[LDA] tetragonal MgHgI4 (P-4m2): theoretical band gap = 1.56 eV
[r2SCAN] orthorhombic hafnium(IV) silicate (HfSiO4) (Cmmm): electron effective mass = 0.56 m_e
[PBEsol] tetragonal KScTi2O6 (P4/mmm) (remark: doubtful): electron effective mass = 0.56 m_e
[SevenNet-l3i5 (machine-learned potential)] cubic HfPtSi (F-43m): formation energy = -1.01 eV/atom
[PBEsol] orthorhombic Sr3Fe2O5 (Immm), +1% biaxial strain in the (001) plane: lattice constant a = 3.582 Å, lattice constant b = 3.823 Å, lattice constant c = 19.91 Å, density = 5.535 g/cm³, mean distance to the nearest neighbour = 2.086 Å, shortest distance from Fe to its first shell of neighbours = 1.882 Å [experiment: Sr3Fe2O5 (Immm): a = 3.517, b = 3.954, c = 20.917 Å (synchrotron powder X-ray diffraction, on the paper's own axes)]
[SevenNet-0 (machine-learned potential)] MgZnBiI (P3m1) (remark: doubtful: it relaxed to a cell whose proportions differ from the given one's by over 8%): volume = 36.0 Å³/atom
[LDA] monoclinic lithium metahafnate (Li2HfO3) (C2/m), +1% biaxial strain in the (001) plane: static dielectric constant = 17.5
[HSE06] tetragonal strontium dichloride (SrCl2) (I4_1/amd): theoretical band gap = 6.92 eV [experiment: SrCl2 (Fm-3m): band gap 7.5 eV (Cl K and L2)]
[MACE-MPA-0 (machine-learned potential)] orthorhombic In2AlGaO6 (Imm2): bulk modulus = 96 GPa
[SevenNet-l3i5 (machine-learned potential)] HfZr3O8 (Pmm2), +0.5% biaxial strain in the (010) plane: volume = 11.7 Å³/atom
[MS2] trigonal GaAlN2 (P3m1): theoretical band gap = 2.75 eV
[PBEsol] GeAsSe, sheet, +1% biaxial strain in its plane (remark: without LO-TO splitting): highest zone-center phonon = 321 cm-1
[AM05] cubic In4Sb3P (P-43m): volume = 32.4 Å³/atom
[r2SCAN] monoclinic Ni4SiGe3 (Pm), +2% biaxial strain in the (001) plane: volume = 13.2 Å³/atom
[MACE-MPA-0 (machine-learned potential)] Mg3FeTe4 (P-4m2), +1.2% biaxial strain in the (110) plane: energy relative to the unstrained cell = 1.222 meV/atom, mean in-plane stress, positive in tension = 0.494 GPa
[LDA] SnS (Fm-3m), on the lattice of PbS (remark: doubtful: the k-points may have missed a band edge, or a crossing of bands): theoretical band gap = 0.38 eV [experiment: unstrained SnS (orthorhombic, Pnma): band gap 1.08 eV (single crystal, 300 K, indirect, optical absorption)]